crystal & symmetry & case & functional & remark & result & experiment \\
\hline
yttrium ruthenium phosphide (YRu$_2$P$_2$) & I4/mmm & (100) surface plane, 6.0 Å thick film & r²SCAN+SOC & - & average DOS within approximately ±0.2 eV of the Fermi level 0.527 states/eV per atom & - \\
NbPS & Immm & neutral V$_{Nb}$, pure-element reservoirs, 30-atom supercell & DFT (r2SCAN) & doubtful: it includes the strain energy of another functional's geometry & ΔE$_f$ 2.29 eV & - \\
aluminum gallium nitride (AlGa$_3$N$_4$) & Pm$\bar{3}$m & - & DFT-PBEsol & - & n$_e$ − n$_o$ 0.000 & - \\
CaI2 & Pnnm & (001) surface, 11.4 Å film & PBEsol+D3(BJ) & doubtful: it includes the strain energy of another functional's geometry & surface energy γ 0.47 J m⁻² & - \\
matlockite-type BaFI & - & Te$_{I}$, sublattice concentration 1/8 & DFT-PBE & - & calculated largest spacing between adjacent energy levels near the Fermi level 3.058 eV; calculated electronic gap between occupied and empty levels 0.234 eV & - \\
intermetallic TiMoPt$_2$Ni$_2$ & Cm & (010) surface plane, 5.5 Å thick film & DFT (LDA) & - & workfunction 4.40 eV & - \\
BiSbSeTe$_2$ & R3m & - & PET-MAD-S 1.6+D3(BJ) (machine-learned potential) & - & minimum optical phonon frequency ω$_{min}$ at the Γ point (imaginary modes negative) 40.18 cm⁻¹ & - \\
R8 germanium & - & - & DFT-PBE & - & average DOS within approximately ±0.4 eV of the Fermi level 0.165 states/eV per atom & - \\
indium gallium nitride (InGa$_3$N$_4$) & P3m1 & - & DFT-PBEsol & - & mean atomic volume 12.3 Å³/atom & - \\
hafnium zirconium nitride (Hf$_3$ZrN$_4$) & Pm$\bar{3}$m & neutral V$_{N}$ (next to 4 Hf and 2 Zr), pure-element reservoirs, 32-atom supercell & DFT (r2SCAN) & - & ΔE$_f$ 3.47 eV & - \\
MoSSe & P-6m2 & neutral Mo-on-S antisite, 24-atom cell, from the pure elements & DFT-PBE & doubtful: it includes the strain energy of another functional's geometry & ΔE$_f$ 5.13 eV & - \\
aluminum gallium hydride (AlGa$_3$H$_{12}$) & R$\bar{3}$m & - & AM05 & - & E$_f$ 0.15 eV/atom & - \\
CuGaSiO4 & Cc & Mn substituting for Cu, 1 in 6 & vdW-DF-cx & doubtful: the moment doesn't fit the electron count, so bands are partly filled on this k-mesh & net magnetic moment of the simulation cell (spin only) 4.783 μ_B; largest single-site spin moment (m$_{max}$) 4.377 μ_B & - \\
magnesium cadmium zinc sulfide (Mg$_3$CdZn$_4$S$_8$) & Pm & Al$_{Zn}$ (site 3 of 4), 25% Al substitution & DFT-PBE & - & lattice constant a 6.777 angstrom; b-axis lattice constant 4.082 angstrom; lattice constant c 12.89 angstrom; mean dopant–neighbour distance over the 4 closest atoms 2.338 angstrom; relative change in volume per atom 1.525 % & - \\
MoSe2 & P21/m & sheet, 2 layers & DFT (LDA) & - & cleavage energy E$_{cl}$ 0.23 J m⁻² & - \\
TiC & Immm & - & DFT-PBE & - & mean atomic volume 10.2 Å³/atom & TiC (Fm-3m): volume = 10.13 Å³/atom (diffraction) \\
hafnium tantalum silicide (HfTaSi) & Pnma & (010) surface plane, 5.4 Å thick film & DFT-PBEsol & - & surface energy γ 2.84 J m⁻² & - \\
intermetallic CoPt$_2$Cu & Pmmm & - & DFT (r2SCAN) & - & average DOS within approximately ±0.4 eV of the Fermi level 0.600 states/eV per atom; spin polarization near E$_F$ -39.47 %; largest single-site spin moment (m$_{max}$) 2.181 μ_B & - \\
Sc3InN4 & Pmmm & neutral In vacancy, 32-atom cell & DFT (r2SCAN) & doubtful: the moment doesn't fit the electron count, so bands are partly filled on this k-mesh & calculated largest spacing between adjacent energy levels near the Fermi level 0.637 eV; calculated electronic gap between occupied and empty levels 0.000 eV & - \\
wurtzite SiGe & P6$_3$mc & As$_{Ge}$, 25% As substitution & DFT (r2SCAN) & - & lattice constant a 3.969 angstrom; lattice constant c 6.295 angstrom; mean dopant–neighbour distance over the 4 closest atoms 2.405 angstrom; relative change in volume per atom 0.866 % & - \\
intermetallic AuAlGa & F$\bar{4}$3m & - & DFT-PBEsol & - & mean atomic volume 18.1 Å³/atom & - \\
BAlP$_2$ & R3m & (11$\bar{2}$0) surface plane, 7.0 Å thick film & MACE-MPA-0 (machine-learned potential) & - & surface energy γ 0.41 J m⁻² & - \\
rock-salt HfN & Fm-3m & (001) surface, 13.6 Å film & rev-vdW-DF2 & - & average DOS within approximately ±0.2 eV of the Fermi level 0.301 states/eV per atom & - \\
intermetallic MoNi & P4/nmm & (100) surface plane, 11.0 Å thick film & DFT-PBEsol & - & average DOS within approximately ±0.2 eV of the Fermi level 0.989 states/eV per atom & - \\
barium zirconium titanium oxide (Ba$_2$ZrTiO$_6$) & Fm$\bar{3}$m & F$_{O}$, sublattice concentration 1/24 & DFT (r2SCAN) & - & lattice constant a 8.207 angstrom; mean dopant–neighbour distance over the 2 closest atoms 2.174 angstrom; relative change in volume per atom 0.597 % & - \\
intermetallic Ti$_4$NbRu$_5$ & P4/m & (101) surface plane, 5.6 Å thick film & DFT-PBEsol & - & average DOS within approximately ±0.2 eV of the Fermi level 0.879 states/eV per atom & - \\
Ga$_2$TeS & P$\bar{6}$m2 & +1.5% biaxial strain in the (0001) plane, indexed on the ordered cell & PBE+D3(BJ) & - & calculated electronic gap between occupied and empty levels 0.000 eV & - \\
zinc-blende SiSn & - & neutral V$_{Sn}$, 32-atom supercell & DFT-PBE & doubtful: the moment doesn't fit the electron count, so bands are partly filled on this k-mesh & net magnetic moment of the simulation cell (spin only) 0.543 μ_B; largest single-site spin moment (m$_{max}$) 0.047 μ_B & - \\
Pt2GeSi & Pmc21 & - & DFT-PBE & - & lattice constant a 3.700 angstrom; b-axis lattice constant 6.083 angstrom; lattice constant c 5.744 angstrom; D$_{calc}$ 12.61 g/cc; mean nearest-neighbor separation 2.449 angstrom; shortest interatomic distance 2.405 angstrom & - \\
hafnium tin selenide (Hf$_3$SnSe$_8$) & P$\bar{3}$m1 & two-dimensional structure, thickness of 2 layers & DFT (LDA) & - & cleavage energy E$_{cl}$ 0.30 J m⁻² & - \\
Ni$_2$O$_3$ (nickel(III) oxide) & R$\bar{3}$c & (0001) surface plane, 6.6 Å thick film & DFT (r2SCAN) & doubtful: it includes the strain energy of another functional's geometry & surface energy γ 1.19 J m⁻² & - \\
Fe2Co3Ni3 & Pmmm & Pt substituting for Co (next to 2 Co, 4 Fe and 6 Ni), 8.33% Pt & DFT-PBEsol & doubtful: the average over energy may be far from the value at the Fermi level itself, and can even change the other way & average DOS within approximately ±0.4 eV of the Fermi level 0.889 states/eV per atom & - \\